{"formula": "MgNiO₂", "sg": "#47", "case": "Cu_Ni center, 1/8 substitution", "xc": "r2SCAN+rVV10", "substitution energy [eV]": 1.30}
{"formula": "Ni₃Sn₄", "sg": "#166", "case": "(0001)-oriented surface, d_slab = 8.7 Å", "xc": "HSE06", "remark": "doubtful", "work function [eV]": 3.83}
{"formula": "IrIn2O6", "sg": "Pnnm", "case": "(100) surface, 10.0 Å film", "xc": "r2SCAN", "calculated band gap [eV]": 0.00}
{"formula": "MgLaSn", "sg": "#139", "case": "(100)-oriented surface, d_slab = 9.1 Å", "xc": "PET-OMat-S (machine-learned potential)", "surface energy [J/m²]": 0.90}
{"formula": "Pt", "sg": "Fm-3m", "case": "(311) surface, 5.9 Å film", "expt.": "Pt (Fm-3m): work function = 5.65 eV (photoelectric effect and contact potential difference)", "xc": "r2SCAN+SOC", "work function [eV]": 5.88}
{"formula": "Sc₃Pt₂", "case": "slab model of the (101̄0) surface, thickness ≈ 12 Å, Ni substituted for the outermost Pt", "xc": "HSE06", "density of states within about 0.2 eV of the Fermi level [states/eV per atom]": 0.587}
{"formula": "Cs₂TiClBr₅", "sg": "#107", "case": "(100)-oriented surface, d_slab = 14.9 Å", "xc": "HSE06", "calculated smallest direct gap [eV]": 2.800}
{"formula": "Pt₆Cu₅Al", "sg": "#65", "xc": "LDA", "density of states within about 0.4 eV of the Fermi level [states/eV per atom]": 0.621}
{"formula": "Ge₈SiC", "sg": "#44", "case": "Sb_Si center, 1/5 substitution", "xc": "SevenNet-0 (machine-learned potential)", "remark": "doubtful: it relaxed to a cell whose proportions differ from the given one's by over 8%", "substitution energy [eV]": 0.58}
{"formula": "Li5AgI6", "sg": "P31m", "xc": "PBEsol", "longitudinal speed of sound in a polycrystal [km/s]": 2.481, "transverse speed of sound in a polycrystal [km/s]": 1.109, "elastic Debye temperature [K]": 117.3}
{"formula": "ordered InSe₀.₅S₀.₅", "sg": "#31", "xc": "PBEsol", "remark": "doubtful: it relaxed to a cell whose proportions differ from the given one's by over 8%; without LO-TO splitting", "highest zone-center phonon frequency [cm⁻¹]": 292}
{"formula": "Fe₂Co₂Al₇", "sg": "#12", "xc": "PBEsol+DMFT", "largest lasting moment of a d shell in the paramagnet [μB]": 0.563, "largest instantaneous moment of a d shell [μB]": 1.742}
{"formula": "Sc₄AgZn₂Al", "sg": "#166", "case": "(101̄0)-oriented surface, d_slab = 4.1 Å", "xc": "r2SCAN", "density of states within about 0.2 eV of the Fermi level [states/eV per atom]": 1.126}
{"formula": "InAlBP3", "sg": "Imm2", "case": "(010) surface, 9.2 Å film", "xc": "r2SCAN", "surface energy [J/m²]": 0.78}
{"formula": "MgTi₂Ga₂", "sg": "#127", "xc": "PBEsol", "density of states within about 0.2 eV of the Fermi level [states/eV per atom]": 0.656}
{"formula": "CaGd₂O₄", "sg": "#227", "case": "V_O× center, 28-atom simulation cell, with respect to the elemental phases", "xc": "r2SCAN", "formation energy [eV]": 6.87}
{"formula": "ordered VSe₀.₇₅S₁.₂₅", "sg": "#8", "xc": "LDA", "net magnetic moment [μB per atom]": 0.12}
{"formula": "ordered CoGe₀.₂Si₀.₈", "sg": "#83", "case": "(110)-oriented surface, d_slab = 9.1 Å", "xc": "PBEsol", "density of states within about 0.2 eV of the Fermi level [states/eV per atom]": 0.579}
{"formula": "Cd₅ZnS₄TeSe", "sg": "#6", "xc": "PET-OMat-S (machine-learned potential)", "volume [Å³ per atom]": 27.2}
{"formula": "MgCuSb", "sg": "Cmc21", "case": "neutral Li interstitial, 24-atom cell", "xc": "vdW-DF3-opt1", "density of states within about 0.4 eV of the Fermi level [states/eV per atom]": 0.213}
{"formula": "4Hb-tantalum diselenide", "sg": "#194", "case": "Sc_Ta center (site 1 of 2), 1/16 substitution", "xc": "HSE06+D3(BJ)", "remark": "doubtful: the cells may differ in a second way, such as a distortion that only some of them made, so their differences needn't come from the stated change", "substitution energy [eV]": -2.27}
{"formula": "MgTe (magnesium telluride)", "sg": "#166", "case": "2D slab, 3 layers thick", "xc": "rVV10", "electron affinity [eV]": 3.48}
{"formula": "Y₂VO₅", "sg": "#15", "case": "In_V center, 1/4 substitution", "xc": "r2SCAN", "net spin moment of the cell [μB]": 2, "largest spin moment on one atom [μB]": 0.756}
{"formula": "Ra₂GeO₄", "sg": "#139", "xc": "HSE06", "volume [Å³ per atom]": 15.8}